Formula	Symmetry	Case	Theory	Remark	Result	experiment
(010) Na₃In₂CoO₆ surface	C2/m	4.7-Å-thick slab	LDA	doubtful: it includes the strain energy of another functional's geometry	surface energy σ 1.51 J/m^2	-
TiZrCN	P4/mmm	-	PBEsol	-	lowest zone-centre optic mode frequency (negative when imaginary) 236.8 1/cm	-
(010) TaW surface	Cmmm	9.2-Å-thick slab	RPBE	doubtful: it includes the strain energy of another functional's geometry	surface energy σ 2.52 J/m^2	-
gamma-GaSe	R3m	sheet, 3 layers	PBE0@PBE	-	VBM depth below vacuum 6.03 eV	GaSe (P-6m2): ionisation energy 5.4 eV (ultraviolet photoemission in ultrahigh vacuum)
AlCu	R-3m	-	PBE	-	N(E) within ~0.2 eV of EF 0.307 states/eV per atom; ⟨vF⟩ 9.676 10⁵ m/s	-
(11-20) CsBrF₆ surface	R-3	8.0-Å-thick slab	PBE	-	electron affinity χ 4.36 eV	-
orthorhombic NiGe	Pnma	(001) surface, 5.7 Å film	LDA	-	work function 4.45 eV	-
(100) ZrGa₃ surface	I4/mmm	7.7-Å-thick slab	LDA	doubtful: it includes the strain energy of another functional's geometry	surface energy σ 1.82 J/m^2	-
LaCo2Ge2	I4/mmm	(101) surface, 11.4 Å film	revPBE	-	surface energy σ 1.36 J/m^2	-
(11-20) ordered Ta₀.₅Nb₀.₅C surface	P-6m2	7.3-Å-thick slab	RPBE	doubtful: it includes the strain energy of another functional's geometry	surface energy σ 2.12 J/m^2	-
(101) tetragonal Cu₂HgI₄ surface	-	5.6-Å-thick slab	LDA	-	calculated electronic band gap 1.29 eV	Cu2HgI4 (I-42m): band gap 1.96 eV (film, optical measurement)
LaMnSi	P4/nmm	-	PBE	-	N(E) within ~0.4 eV of EF 0.818 states/eV per atom; spin polarization near the Fermi level -46.00 %; maximum site-projected spin moment 1.956 Bohr magnetons	ordered moment 3.27 μB (for Mn, at 1.4 K, by neutron diffraction, on a polycrystal)